DFT results

HfZrNiS4 (space group Cm), -1% biaxial strain in the (001) plane by DFT (r2SCAN) -> V/N 18.9 Å³/atom
RuPdGe (space group P6$_{3}$/mmc) by DFT (PBEsol) -> mean density of states in a window of roughly ±0.2 eV centred on E$_{F}$ 0.772 states/eV per atom, direction-averaged ω$_{p}$ 4.015 eV, intraband plasma frequency ω$_{p}$ (E ∥ c) 4.373 eV, (ρλ)_avg over directions 11.30 10⁻¹⁶ Ω m², bulk resistivity × MFP, basal plane 14.34 10⁻¹⁶ Ω m², c-axis resistivity–mean free path product 7.939 10⁻¹⁶ Ω m²
In$_{3}$ZnAg$_{4}$La$_{2}$ (space group Amm2), +4.5% shear, axes [100] and [010] by DFT (PBEsol) -> ΔE vs. the undeformed cell 4.065 meV/atom, σ$_{shear}$ 1.279 GPa
SnSr$_{2}$I$_{6}$ (space group C2/m), under biaxial strain of -1.5% in the (001) plane by r2SCAN+D3(BJ) -> distance from I to its farthest first-shell neighbor 3.278 Å, ε$_{zz}$ (z normal to the (001) plane) 1.547 %
MoO$_{3}$ (space group P6$_{3}$), under biaxial strain of -1.2% in the (10$\bar{1}$0) plane by B1WC -> calculated lowest direct bandgap 3.818 eV [lab value: MoO3 (orthorhombic alpha-MoO3, Pnma): smallest direct gap 3.2 eV (nanostructure, diffuse reflectance spectroscopy)]
TaRh3 (space group P63/mmc) by DFT (PBEsol) -> V/N 14.2 Å³/atom [lab value: TaRh3 (Pm-3m): volume 14.38 Å³/atom (diffraction)]
MoWNbS$_{6}$ (space group Cm) by r2SCAN+rVV10 -> formation energy per atom -1.12 eV per atom
C40 CrSi$_{2}$, -3.6% [0001] uniaxial strain by PET-OMAD-S+D3(BJ) (machine-learned potential) -> ΔE vs. the undeformed cell 17.75 meV/atom, σ (uniaxial, tension positive) -14.30 GPa
InPd$_{3}$ (space group Pm$\bar{3}$m), +1% [001] uniaxial strain by TPSS -> calculated band-gap energy 0.00 eV
half-Heusler IrZrAs (space group F$\bar{4}$3m) by DFT (PBEsol) -> bulk modulus 173 GPa
Ba2ZnH6 (space group P-3m1), +2.4% biaxial strain in the (0001) plane, other dimensions held by r2SCAN+D4 (remark: without LO-TO splitting) -> highest-frequency Γ mode without LO–TO splitting 1198 cm⁻¹
LiRbBr$_{2}$ (space group Immm), +0.75% [100] uniaxial strain by WC -> calculated band-gap energy 4.13 eV